r2SCAN meta-GGA predicts that the cubic ScMg2Ag(110) surface (F-43m) (terminated by ScMg2Ag over ScMg2Ag) has a specific surface energy of 1.1 J m⁻².
HSE06 hybrid DFT gives C on the N site in wurtzite AlN (P63mc) (remark: C_N(+5) may not be converged; shallow levels aren't counted) a most positive stable net charge of 5 e.
r²SCAN with HSE06 band edges gives the Mg self-interstitial in trigonal Mg4Nb2O9 (P-3c1) (at the defect's most favorable μ limit) (remark: further charges may be stable) a formation energy (charge +2, Fermi level at VBM) of -5.86 eV, a formation energy (charge +1, Fermi level at VBM) of -1.65 eV and a formation energy (charge 0, Fermi level at VBM) of 2.74 eV.
r2SCAN meta-GGA predicts that the La_Si–Si_La double antisite in monoclinic La2SiO5 (charge: 0) (remark: ends as another defect, in which an exchanged atom lies far from the site that it was given) has a ΔE for site exchange of a nearby atom pair of 4.80 eV.
HSE06 hybrid DFT predicts that a complex of N on the O site and P on the Si site in tetragonal HfSiO4 (I41/amd) (remark: N_O–P_Si(-4) has rearranged away from the named sites; some electrons of N_O–P_Si(-4) may be the host's own) has a metastable (3-/4-) charge transition level above the VBM of 6.06 eV and a metastable (3-/4-) charge transition level below the CBM of 1.18 eV.
r2SCAN meta-GGA gives a neutral C vacancy in monoclinic Y6C3Te2 (C2/m) (4g position, fractional coordinates 0, 0.33, 0, C-rich chemical potential) an energy of formation of 1.9 eV.
CCSD(T) embedded in RPA+ gives I vacancy hopping in rock-salt LiI (+1 charge state) a single-hop diffusion barrier at the shortest hop distance of 4.26 Å of 0.67 eV.
r2SCAN meta-GGA gives the hexagonal Ba4Nb2O9(10-10) surface (P63/m) (terminated by 2 Ba (out of Ba2Nb2) over 2 O, O, O, 2 Nb (out of Ba2Nb2) and 2 O, from the bulk band edges) an E_vac − E_VBM of 4.0 eV.
r²SCAN with HSE06 band edges predicts that an interstitial Li atom in 4H-Ge has a (+/0) charge transition level above the VBM of 0.56 eV and a donor ionization energy (+/0) of 0.01 eV. As measured, Ge (Fd-3m) has a defect level below the conduction band of 0.0093 eV (for Li, donor, interstitial, dilute limit) and a defect level below the conduction band of 9.89 meV (for Li, interstitial donor).
r2SCAN meta-GGA predicts that a complex of C on the O site and F on the O site in monoclinic ZrO2 (remark: C_O–F_O(+7) may not be converged; C_O(+6) may not be converged) has a complex binding energy for C(O)^6+ + F(O)^+ -> (C(O)–F(O))^7+ (positive means attraction) of -0.63 eV.
r²SCAN with HSE06 band edges gives a Mg vacancy in orthorhombic ordered Mg0.25Cd0.5Zn0.25O (Imma) a (-/2-) charge transition level above the VBM of 0.35 eV and a (-/2-) charge transition level below the CBM of 1.58 eV.
r²SCAN+rVV10 gives the monoclinic AgCuTiTe3(010) surface (C2/m) (terminated by AgCuTiTe3 over AgCuTiTe3) a mean of the two principal surface stresses (tension positive) of 0.2 N/m.
HSE06 hybrid DFT gives the orthorhombic TlPbI3(010) surface (Cmcm) (terminated by half a layer of Tl over 2 I, from the bulk band edges) an E_vac − E_VBM of 5.7 eV.
HSE06 hybrid DFT predicts that the rhombohedral SrGeF6(01-12) surface (R-3) (terminated by F over 2 F, from the bulk band edges) has a conduction band minimum below the vacuum level of 2.2 eV.
r2SCAN meta-GGA gives a randomly mixed alloy of YNiSb0.257Bi0.743 (F-43m) a volume per atom of 22 A^3/atom.
r2SCAN meta-GGA predicts that the tetragonal MnCo2Al3(100) surface (P4/mmm) (terminated by half a layer of MnCo2 over 3 Al) has an electron work function of 4.0 eV.
r2SCAN meta-GGA gives a randomly mixed alloy of Au3In0.75Sc0.25 (Pmmn) a mixing energy of 6.4 meV/atom, a regular solution parameter Ω of 0.138 eV per shared site, a mass density of 15.64 g cm⁻³ and an excess volume relative to Vegard's law of -0.1 %.
r²SCAN+rVV10 with HSE06 band edges gives Pb on the Tl site in monoclinic Tl2HfSe3 (P21/m) (2e site at (0.75, 0.25, 0.5), most favorable growth conditions for the defect) a formation energy (charge +1, Fermi level at VBM) of -0.17 eV and a formation energy (charge 0, Fermi level at VBM) of 0.85 eV.
HSE06 hybrid DFT gives the tetragonal SrTiO3(110) surface (P4mm) (terminated by half a layer of O over SrTiO, from the bulk band edges) an E_vac − E_VBM of 7.0 eV. In the lab, SrTiO3 (cubic perovskite, Pm-3m) shows an ionisation energy of 7.5 eV ((001) face, photoelectron spectroscopy).
r2SCAN meta-GGA predicts that the (112) surface of Sr7GeN6 (Pbcn) (ending in 2 Sr (out of Sr3N) over SrN (out of Sr3N) and Sr) has a filled surface-state level above Ev of 0.18 eV, an onset of empty surface states below the bulk CB edge of 1.18 eV and a mean of the two principal surface stresses (tension positive) of 1.2 N/m.
r2SCAN meta-GGA gives the cubic SrCu3Ru4O12(211) surface (Im-3) (terminated by O over O) an electron work function of 4.2 eV.
r²SCAN+rVV10 with HSE06 band edges predicts that a Zn vacancy in tetragonal ordered Mg0.5Zn0.5Se (I-42d) (remark: further charges may be stable) has an emission linewidth at room temperature for electron capture by the -1 charge state of 0.40 eV.
r2SCAN meta-GGA gives the orthorhombic YPdSi2(001) surface (Pnma) (terminated by Si over Y) an electron work function of 4.0 eV.
r²SCAN+rVV10 predicts that the (101) surface of Bi2Se3 (P21/m) (ending in Bi2Se3 over Bi2Se3, from the bulk band edges) has a conduction band minimum below the vacuum level of 4.3 eV.
HSE06 hybrid DFT predicts that the (110) surface of La2NiO3F2 (Cccm) (ending in La over F, from the bulk band edges) has an E_vac − E_VBM of 3.9 eV.
r²SCAN+rVV10 gives the triclinic PdNF(100) surface (P-1) (terminated by F over Pd) a mean of the two principal surface stresses (tension positive) of 0.2 N/m.
r²SCAN with HSE06 band edges predicts that F on Se's site in CuZn2AlSe4 (I-42m) (in the growth that favours it most) has a formation energy with the Fermi level at midgap of 2.21 eV.
r²SCAN with HSE06 band edges gives Ge vacancy in BeZnGe2As4 (I-4) (site 2b at 0 0 0.5) (remark: further charges may be stable) a zero-phonon line (ZPL) for hole capture at q = -3 of 0.83 eV, a lattice reorganization energy λ (h⁺ capture, initial q = -3) of 0.09 eV, a ⟨ħω⟩ (h⁺ capture, initial q = -3) of 24 meV, a lower bound on the Huang–Rhys factor S for hole capture in charge state -3 of 3.9, a classical barrier for nonradiative hole capture in charge state -3 of 1.46 eV and an emission maximum assuming radiative hole capture by a center of charge -3 of 0.74 eV.
r²SCAN with HSE06 band edges gives an O vacancy in orthorhombic Sr2PO3N (Pnma) (Wyckoff 8d, x = 0.23, y = 0.53, z = 0.33) (remark: further charges may be stable) a ZPL energy for electron capture by the +1 charge state of 3.48 eV, an E_rel (e⁻ capture at q = +1) of 1.40 eV, an average phonon energy ⟨ħω⟩ for electron trapping at a defect of charge +1 of 70 meV, a Huang–Rhys factor (lower bound) for electron capture in the +1 charge state of 20.0, a classical barrier for nonradiative electron capture in the +1 charge state of 0.78 eV and a free-to-bound emission peak (radiative electron capture, initial q = +1) of 2.09 eV.
r²SCAN+rVV10 with HSE06 band edges predicts that Zr on La's site in BaLaAuTeSe2 (Cmcm) (remark: further charges may be stable) has an emission linewidth at room temperature for hole capture by the 0 charge state of 0.29 eV.
r2SCAN meta-GGA gives the MoSi2-type Zr2Pd(101) surface (I4/mmm) (terminated by half a layer of Pd over Zr) a displacement of surface palladium atoms away from the middle of the slab of -0.29 angstrom.
r2SCAN meta-GGA predicts that the monoclinic CuNbO3(110) surface (C2/m) (terminated by O over O and Cu) has a specific surface energy of 0.6 J m⁻².